r2SCAN+rVV10 predicts that orthorhombic PbSi2C2Sn [Imm2, No. 44] (remark: doubtful: it includes the strain energy of another functional's geometry) has a formation enthalpy of 0.3 eV atom⁻¹.
GFN1-xTB (tight binding) predicts that cubic ZrSi5N8 [F-43m, No. 216] has a mean atomic volume of 10 Å^3/atom.
PBEsol gives orthorhombic FeB [Pnma, No. 62] (ε_biax = -1% in the (001) plane) a mean atomic volume of 8 Å^3/atom. Experimentally, unstrained FeB (Pnma) has a volume of 8.23 Å³/atom (300 K, diffraction).
PBEsol predicts that Lu2YAlO6 [I4/m] has an electron effective mass m* of 0.35 m0.
LAK predicts that a 2D form of NbOBrI has a calculated smallest direct gap of 1.396 eV.
PBE+D3(BJ) predicts that monoclinic NbWMo2S8 [Cm, No. 8] (uniaxial [010] strain of -2.4%) has a calculated energy gap of 0.0 eV.
SevenNet-0 (machine-learned potential) gives monoclinic CsHSO4 (uniaxial [100] strain of -1.6%) a mean atomic volume of 17 Å^3/atom. As measured, unstrained CsHSO4 (P21/c) has a volume of 16.34 Å³/atom (diffraction).
r2SCAN predicts that trigonal Al2TeSe [P3m1, No. 156] has an electron effective mass m* of 0.65 m0.
PBE gives hexagonal Hf5GaSn3 [P63/mcm, No. 193] a DOS near E_F (about ±0.4 eV) of 0.552 states/eV per atom.
PBE gives tetragonal HfTaNi2 [P4/mmm, No. 123] (remark: doubtful: it includes the strain energy of another functional's geometry) a formation enthalpy of -0.2 eV atom⁻¹.
r2SCAN gives tetragonal SrRuO3 [I4/mcm, No. 140] (biaxially strained by +1.5% in the (110) plane, cell otherwise fixed) a magnetization M of 0.4 μB per atom. Experimentally, unstrained SrRuO3 (orthorhombic distorted perovskite (GdFeO3 type), Pnma) has a saturation moment per atom of 0.28 μB (high-field magnetization).
PBE+D3 gives cubic Cs2LiLaI6 [Fm-3m, No. 225] (remark: doubtful: it includes the strain energy of another functional's geometry) a formation enthalpy of -1.8 eV atom⁻¹.
PBE gives AgIn2 [I4/mmm] an a of 3.286 Å, a length of lattice vector c of 12.88 Å, a theoretical density of 8.063 g/cm³, an average nearest-neighbor distance of 3.054 Å, a shortest In–X distance (X in the first shell) of 3.054 Å and a maximum first-shell bond length around indium of 3.392 Å.
rigid-ion Morse (force field) gives monoclinic SnSiO4 [P2, No. 3] a lowest q = 0 optical phonon frequency ν_opt (minus sign if imaginary) of 48.03 cm^-1.
PBEsol+D3(BJ) predicts that trigonal In3GaSe4 [P3m1, No. 156] (uniaxial [1-100] strain of -1%) has a calculated energy gap of 0.3 eV.
PBE+U gives monoclinic BiCrTiO5 [C2/m, No. 12] a formation enthalpy of -2.4 eV atom⁻¹.
GFN1-xTB (tight binding) predicts that Ga6P5As [P-4m2] (+1% uniaxial strain along [100]) has a mean atomic volume of 23 Å^3/atom.
LDA predicts that fcc Ru has an elastic stiffness constant C44 of 276.4 GPa, a Poisson's ratio (Voigt–Reuss–Hill average) of 0.261, a v_L (polycrystal) of 7.131 km s⁻¹, a polycrystalline shear wave velocity of 4.057 km s⁻¹ and a Debye temperature from elastic constants of 567.6 K. In experiments on Ru (hcp, P63/mmc), the Poisson's ratio is 0.251, the longitudinal speed of sound is 6530 m/s (293 K) and the transverse speed of sound is 3740 m/s. In experiments on Ru (hexagonal, P63/mmc), the Debye temperature is 600 K (approximate).
PBEsol gives zinc-blende SnGe a D(E_F) of 0.055 states/eV per atom.
PET-OMAD-S (machine-learned potential) gives rhombohedral Au2In3Sb [R3m, No. 160] a bulk elastic modulus of 71 GPa.
GW (G₀W₀@PBE) predicts that hexagonal InGaS2 [P-6m2, No. 187] has a calculated energy gap of 1.9 eV.
PBEsol gives L10 PtFe (at 3 GPa) a DOS near E_F (about ±0.4 eV) of 1.141 states/eV per atom and a maximum site-projected spin moment of 2.879 μB. Measurements on PtFe (P4/mmm) find an ordered moment of 2.8 μB (for Fe, by neutron diffraction, on a bulk sample).
GLLB-SC predicts that cubic K2SnBr6 [Fm-3m] has an electron effective mass m* of 0.38 m0.
PBE predicts that tetragonal AgCuMn2As2 [P-4m2, No. 115] has a DOS near E_F (about ±0.2 eV) of 0.559 states/eV per atom, a spin polarization around the Fermi energy of -21.25 % and a maximum site-projected spin moment of 3.145 μB.
PBE gives monoclinic V3S4 [C2/m, No. 12] (spins antiparallel between neighbouring (010) planes) a DOS near E_F (about ±0.4 eV) of 0.525 states/eV per atom, a maximum site-projected spin moment of 1.560 μB and an energy relative to the ferromagnetically initialized configuration of -4.15 meV per V atom.
PBEsol predicts that orthorhombic LaPt2GePb [Pmm2, No. 25] has a calculated energy gap of 0.0 eV.
MACE-MPA-0 (machine-learned potential) predicts that rhombohedral Ag2HfWS6 [R3, No. 146] has a mean atomic volume of 20 Å^3/atom.
PBE+D3(BJ) predicts that trigonal Mo3VS4Se4 [P3m1, No. 156] has a magnetization M of 0.1 μB per atom.
PBE predicts that CuCd2GaS4 [I-42m] has a hole eff. mass (directional harmonic avg.) of 0.382 m0, a polycrystalline shear modulus in the Voigt-Reuss-Hill approximation of 23.81 GPa, a VRH Young's modulus of 63.33 GPa, an elastic stiffness constant C11 of 79.36 GPa and an elastic stiffness constant C12 of 50.89 GPa.
MACE-MPA-0+D3(BJ) (machine-learned potential) gives In3GaSe2S2 [R3m] (+0.8% biaxial strain in the (0001) plane) an elastic strain energy of 1.101 meV per atom and an average in-plane stress (tensile positive) of 0.795 GPa.
PET-OMat-S (machine-learned potential) gives Ag3In4Sn [Pm] a bulk elastic modulus of 45 GPa.
PBE predicts that Co2PdGe [Fm-3m] has a mean atomic volume of 13 Å^3/atom.